DFT results

* monoclinic Mg3SrGeN4 (Cm): hybrid DFT (HSE06) calculated smallest direct band-gap energy E_g,dir 2.45 eV, calculated band gap with SOC 2.42 eV
* tetragonal CoNdSi3 (I4mm): DFT (r2SCAN) bulk modulus B 126 GPa
* tetragonal Ni3Fe5 (P4/mmm), double counting: fixed, bands: r2scan, kelvin: 600: r²SCAN+DMFT at 600 K with a fixed double counting percentage of magnetic-ion-derived states at the poorer edge of the DMFT gap E_g, reported as 0 if E_g is zero or set by a wide band 0.00 %
* (001) orthorhombic TiCaO3 surface: DFT (r2SCAN) E_vac − E_VBM 6.41 eV
* orthorhombic CsS4 (Pbcm): r²SCAN+rVV10 bulk modulus B 15 GPa
* orthorhombic PtNa2Te2 (Cmc21): r²SCAN+rVV10 volumetric mass density 6.16 g/cm³, energy relative to competing phases 24 meV atom⁻¹, cohesive energy E_c 3.46 eV per atom
* rhombohedral Ga4CdSb4Se (R3m): r²SCAN+rVV10 volumetric mass density 5.59 g/cm³, energy relative to competing phases 7 meV atom⁻¹, cohesive energy E_c 3.04 eV per atom
* rutile-type OsO2: DFT (r2SCAN) bulk modulus B 311 GPa
* hexagonal perovskite Ru2CaBa3O9: DFT (r2SCAN) volumetric mass density 6.01 g/cm³, energy relative to competing phases -73 meV atom⁻¹, cohesive energy E_c 5.47 eV per atom
* rhombohedral BiScB2O6 (R-3): r²SCAN+rVV10 modulus of rigidity (G) 64 GPa, Young's modulus (Y) 169 GPa
* (01-12) trigonal Co4Fe3Ge2 surface (P-3m1): DFT (r2SCAN) specific surface energy 2.12 J m⁻²
* TiTa2B2 (P4/mbm): DFT (r2SCAN) formation energy -0.73 eV per atom
* (100) aluminate sodalite Al6Sr4O12S surface: DFT (r2SCAN) (remark: perhaps lowered by a distortion) specific surface energy 1.54 J m⁻²
* hexagonal In2SrP2 (P63/mmc): derived from G0W0@HSE06 band gap increase from HSE06 to G0W0 0.19 eV
* orthorhombic ordered MgTe0.8S0.2 (Immm): the RPA on formation and cohesion (on r²SCAN's orbitals) RPA atomization energy per atom 2.99 eV per atom, RPA formation energy -1.14 eV per atom
* orthorhombic AlNa3F6 (Immm): DFT (r2SCAN) mean atomic volume 12.3 A^3/atom [experimental value: AlNa3F6 (P21/c): volume 11.74 Å³/atom (diffraction)]
* (211) tetragonal Fe3B2 surface (P4/mbm): DFT (PBEsol) specific surface energy 2.75 J m⁻²
* hexagonal Al3Zr3C5 (P63/mmc): DFT (r2SCAN) modulus of rigidity (G) 166 GPa, Young's modulus (Y) 392 GPa [experimental value: shear modulus 157 GPa (ceramic), Young's modulus 374 GPa (ceramic)]
* cubic VHfF6 (Fm-3m): DFT (r2SCAN) formation energy -3.72 eV per atom
* Zr6Ni20P13 (P-6): r²SCAN, at 300 K with vibrations r2SCAN volume at 300 K including vibrational effects 12.51 A^3/atom [experimental value: volume 12.54 Å³/atom (diffraction)]
* (311) monoclinic FeGe surface: DFT (r2SCAN) specific surface energy 1.26 J m⁻²
* hexagonal NbInS2 (P-6m2): DFT (r2SCAN) mean atomic volume 20.9 A^3/atom
* monoclinic BaBS3 (P21/c): DFT (r2SCAN) volumetric mass density 2.89 g/cm³, energy relative to competing phases 41 meV atom⁻¹, cohesive energy E_c 4.70 eV per atom
* hexagonal GaMg2 (P-62c): DFT (r2SCAN) bulk modulus B 52 GPa
* RbLi2Sb (Pmmn): r²SCAN+rVV10 formation energy -0.69 eV per atom
* Chevrel-phase Mo6NaSe8, double counting: fixed, kelvin: 600: PBEsol+DMFT at 600 K with a fixed double counting, paramagnetic DMFT gap in the paramagnetic phase 0.0 eV, DMFT quasiparticle mass enhancement m*/m_b 1.10, DMFT electronic specific heat coefficient per formula unit 25.2 mJ/(mol K²), largest PM-state long-lived site magnetic moment along one axis calculated with DMFT 0.10 μB, largest unscreened (instantaneous) local moment along one axis within DMFT 1.73 μB
* tetragonal ZrCu4Se4 (I-42m): DFT (r2SCAN) mean atomic volume 20.8 A^3/atom
* Rb2SiTe4 (P21/c): HSEsol magnetic moment 0.00 Bohr magnetons per atom
* wolframite-type MgWO4 (P2/c), (010) surface: r²SCAN+rVV10 E_vac − E_VBM 7.31 eV
* tetragonal InRbTe2 (I4/mcm): DFT (r2SCAN) formation energy -0.91 eV per atom
* CsCl-type MgPd (Pm-3m): r²SCAN, harmonic minimum optical phonon frequency at q = 0 (r2SCAN, imaginary given as negative) 243 cm-1, highest zone-centre mode frequency from r²SCAN, neglecting LO–TO splitting 243 cm-1, minimum r2SCAN phonon frequency at cell-doubling zone-boundary points (negative if imaginary) 80 cm-1, most negative vibrational frequency with the r2SCAN meta-GGA (0 if all frequencies are real) 0 cm-1, max. phonon freq. (r2SCAN) 315 cm-1, avg. phonon freq. (DFT, r2SCAN) 181 cm-1
* (02-21) rhombohedral Al3NiHf2 surface (R-3m): DFT (r2SCAN) specific surface energy 1.96 J m⁻²